DFT results

formula	symmetry	case	functional	remark	volume per atom [Å^3/atom]	experiment
Cu₃PdN	Pm3̄m	-1.5% biaxial strain in the (110) plane	PBE	-	11.6	-
Cd4TeO7	F-43m	-	LDA	doubtful	15.5	-
In₂PAs	Pm	Pm order with 44% unlike pairs	PET-OMAD-S (machine-learned potential)	-	26.8	-
ε-InSe	-	-	PBE+D3(BJ)	-	29.3	-
InAl₆P₂Sb₅	R3m	-	PBEsol	-	27.3	-
HfTiSi₂	P2₁/m	-1.2% biaxial strain in the (001) plane	PBEsol	-	15.5	-
Pb2ZrTiO6	Pmm2	at 5 GPa	r2SCAN	-	13.3	-
ZnPtF6	R-3m	-	PBEsol	doubtful	17.6	ZnPtF6 (R-3): volume = 12.37 Å³/atom (diffraction)
Ga5P2As2Sb	R3m	+3% biaxial strain in the (0001) plane	PBE	-	24.9	-
HfZrNbN₃	I4mm	+0.8% biaxial strain in the (001) plane	SevenNet-l3i5 (machine-learned potential)	-	11.8	-
rutile-type IrO₂	-	-	PET-OMat-S (machine-learned potential)	-	11.0	volume = 10.68 Å³/atom (diffraction)
Eu₄Au₉Cd₁₃	P6̄m2	-	PBE+U	-	24.4	-